Calculated properties

NaCl-type LiBr
functional: PBEsol
me*: 0.34 m_0

LaYTi₂O₆ (space group P4/mmm, No. 123), at 3 GPa
functional: PBEsol
a-axis length: 5.458 Å
lattice parameter c: 3.848 Å
ρ_calc: 6.077 g/cc
mean nearest-neighbour distance: 2.085 Å
min. O–1NN distance: 1.924 Å
longest O bond length in the first coordination shell: 1.930 Å

Mg₆S₃SeTe₂ (space group P3m1, No. 156)
functional: PET-OMat-S (machine-learned potential)
bulk modulus K: 44 GPa

cubic perovskite CaSnO3 (space group Pm-3m)
functional: PET-OMAD-S (machine-learned potential)
lowest zone-centre optic mode frequency (negative when imaginary): -143.4 1/cm

AlF3 (space group Pm-3m), -1.5% uniaxial strain along [001]
functional: SCAN
computed VBM–CBM gap: 8.65 eV
experiment: unstrained AlF3 (R-3c): band gap = 11.0 eV (approximate value)

Ca₄Ni₅As₅ (space group Cmcm, No. 63)
functional: PBE
heat of formation: -0.74 eV/atom

K₅AgS₃ (space group P6̄2m, No. 189), +1.5% biaxial strain in the (0001) plane
functional: HSE06@PBE
computed VBM–CBM gap: 2.03 eV

VReS₄, free-standing 2D crystal, +4.5% uniaxial strain along a shortest lattice vector, other dimensions held
functional: HSE06
computed VBM–CBM gap: 1.21 eV

Sn₃SiC₄ (space group P4̄3m, No. 215), -0.8% biaxial strain in the (001) plane
functional: PBE+D3
volume: 14.6 Å³/atom

TiMoN₂ (space group Pmm2, No. 25), +2% biaxial strain in the (100) plane, other dimensions held
functional: PBEsol
remark: doubtful
electronic DOS in a window of about ±0.2 eV centered on the Fermi energy: 0.097 states/eV per atom

In3GaBN5 (space group R3m)
functional: PET-OMat-S (machine-learned potential)
heat of formation: 0.07 eV/atom

Sc₂InAlO₆ (space group P6̄m2, No. 187)
functional: PBEsol
me*: 0.56 m_0

CaPb₂Zr₃O₉ (space group P4mm, No. 99), -0.5% biaxial strain in the (001) plane
functional: PBEsol
strain energy Es: 0.461 meV atom⁻¹
mean in-plane stress (negative in compression): -0.979 GPa

LiLa₂TaO₆ (space group P2₁/c, No. 14)
functional: PBE
me*: 2.16 m_0

WSSe, free-standing 2D crystal, -0.75% biaxial strain in its plane
functional: MS2
remark: doubtful
ionization potential: 5.88 eV

Pd₂Si (space group I4/mmm, No. 139)
functional: PBE
electronic DOS in a window of about ±0.2 eV centered on the Fermi energy: 0.419 states/eV per atom
⟨vF⟩: 7.143 10⁵ m/s
Drude plasma energy ħω_p averaged over directions: 6.754 eV
unscreened plasma energy in the basal plane: 5.919 eV
ωp ∥ c: 8.171 eV
product of resistivity and electron mean free path, averaged over directions: 10.20 10⁻¹⁶ Ω m²
experiment: Pd2Si (P-62m): plasma energy = 2.8 eV (Drude fit to optical constants)